Simulation summary

HfZrSi2O8 (I-4m2), neutral Zr vacancy, 48-atom cell
functional: DFT (PBEsol)
mean outward relaxation of the nearest neighbours around the defect: 0.140 Å
largest displacement magnitude among host-lattice atoms: 0.255 Å

Ba2OI2 (#72), I-site Se (Se_I), with 25% selenium
functional: DFT (PBE)
a-axis lattice constant: 7.710 Å
b lattice parameter: 13.79 Å
c-axis lattice parameter: 6.774 Å
avg. dopant–NN distance (10 neighbors): 3.802 Å
per-atom volume change ΔV/V0: -3.086 %

Ta2NbC3 (#164), neutral C-site vacancy (V_C) (next to 6 Ta), supercell of 24 atoms
functional: optB88-vdW
density of states within about 0.4 eV of the Fermi energy: 0.368 states/eV per atom

CaZn2Sb2 (P-3m1), (11-20) surface, 6.7 Å film
functional: DFT (PBEsol)
theoretical smallest valence-to-conduction band gap at the same k-point: 0.894 eV
lab value: bulk CaZn2Sb2 (P-3m1): band gap = 0.26 eV (polycrystal, thermal gap from the Seebeck maximum)

GeH, neutral H-site vacancy (V_H) in a sheet, 36-atom supercell, Ge-rich conditions
functional: MACE-MPA-0 (machine-learned potential)
energy of formation: 0.63 eV

Sn4S5Te3 (#160)
functional: r2SCAN meta-GGA
compression modulus: 37 GPa

SnBiSbTe4 (#12), two-dimensional structure, thickness of 2 layers
functional: r2SCAN+rVV10
hole effective mass (harmonic mean over directions): 0.291 m0

W4SSe7 (#6), Se-site I (I_Se) (site 2 of 7), 1 of 14 replaced
functional: rVV10
substitution energy E_sub: 1.61 eV